Simulation summary

Calculations on ilmenite-type manganese metagermanate ((0001) plane strained biaxially by +0.8%) with PET-OMat-S (machine-learned potential) yield a volume per atom of 11.0 A^3/atom. In experiments on unstrained MnGeO3 (Pbca), the volume is 12.20 Å³/atom (diffraction).
Calculations on 3R-MoS2 (R3m) (at 1.5 GPa) with PBE+D3(BJ) yield a volume per atom of 16.7 A^3/atom. When MoS2 (R3m) at ambient pressure is measured, the volume is 17.68 Å³/atom (diffraction).
With GFN1-xTB (tight binding), we obtain for Ga2AlP3 (P3m1) (+1.2% axial strain in the [1-100] direction) a volume per atom of 22.3 A^3/atom.
Calculations on AgVO3 (silver metavanadate) (Fd-3m) with DFT-PBE yield a volume per atom of 12.4 A^3/atom. Measurements on AgVO3 (C2/c) find a volume of 14.08 Å³/atom (diffraction).
Calculations on ScPb2TaO6 (Pmm2) ((001) plane strained biaxially by +2%) with DFT-PBEsol yield a volume per atom of 13.9 A^3/atom.
With DFT (LDA), we obtain for orthorhombic ZnGeN2 (Pna21) (+3% biaxial strain in the (001) plane) a volume per atom of 11.6 A^3/atom. In the lab, unstrained ZnGeN2 (Pna21) shows a volume of 11.40 Å³/atom (diffraction).
Calculations on Pb2InVO6 (P4/mmm) with DFT-PBEsol yield a volume per atom of 12.9 A^3/atom.
With PET-OMat-S (machine-learned potential), we obtain for Li2Se (lithium selenide) (Fm-3m) a volume per atom of 18.0 A^3/atom. In the lab, it shows a volume of 18.05 Å³/atom (diffraction).
With PET-OMat-S (machine-learned potential), we obtain for Te2MoO9 (P-3m1) a volume per atom of 13.9 A^3/atom.
Calculations on ordered PbSe0.5Te0.5 (P4/mmm) (P2/m configuration, 67% heteroatomic pairs) with DFT-PBEsol yield a volume per atom of 30.8 A^3/atom.
With PET-OMAD-S (machine-learned potential), we obtain for oldhamite (calcium sulfide) a volume per atom of 22.3 A^3/atom. In experiments on it, the volume is 23.03 Å³/atom (diffraction).
With DFT-PBE, we obtain for Mg6ZnO7 (R-3m) (-1.2% biaxial strain in the (0001) plane) a volume per atom of 9.5 A^3/atom.
With DFT-PBE, we obtain for BaSrHfSnO6 (I-4) a volume per atom of 14.2 A^3/atom.
Calculations on GaAlP2 (P-4m2) with DFT-PBEsol yield a volume per atom of 20.3 A^3/atom.
Calculations on rhombohedral cadmium titanate with WC yield a volume per atom of 11.8 A^3/atom. Experiment gives it a volume of 11.85 Å³/atom (diffraction).
Calculations on Pr3CoGe2 (Pnma) with DFT-PBE yield a volume per atom of 24.9 A^3/atom.
Calculations on Hf2ZrNbO8 (P-4m2) (+0.75% uniaxial strain along [110]) with DFT-r2SCAN yield a volume per atom of 11.0 A^3/atom.
With PET-OMat-S (machine-learned potential), we obtain for tetragonal scheelite lutetium niobate (at 5 GPa) a volume per atom of 11.7 A^3/atom.
With PET-MAD-S 1.6 (machine-learned potential), we obtain for vacancy-ordered double perovskite cesium tellurium chloride (Fm-3m) a volume per atom of 32.6 A^3/atom. Experimentally, it has a volume of 31.65 Å³/atom (diffraction).
Calculations on ordered Cd0.5Zn0.5S0.5Se0.5 (R3m) with Stillinger-Weber (force field) yield a volume per atom of 23.8 A^3/atom.
Calculations on Y2CoAgBi2 (R3m) (-2% biaxial strain in the (0001) plane) with MACE-MPA-0 (machine-learned potential) yield a volume per atom of 24.2 A^3/atom.
Calculations on NaLiCo2O4 (Pmm2) (-0.8% uniaxial strain along [001]) with DFT-PBEsol yield a volume per atom of 9.4 A^3/atom.
Calculations on ordered Ba0.5Sr0.5HfO3 (Pmm2) ((100) plane strained biaxially by +2%) with DFT-r2SCAN yield a volume per atom of 14.7 A^3/atom.
Calculations on TiTa (Cmmm) (-0.8% axial strain in the [100] direction) with PET-OMAD-S (machine-learned potential) yield a volume per atom of 17.0 A^3/atom.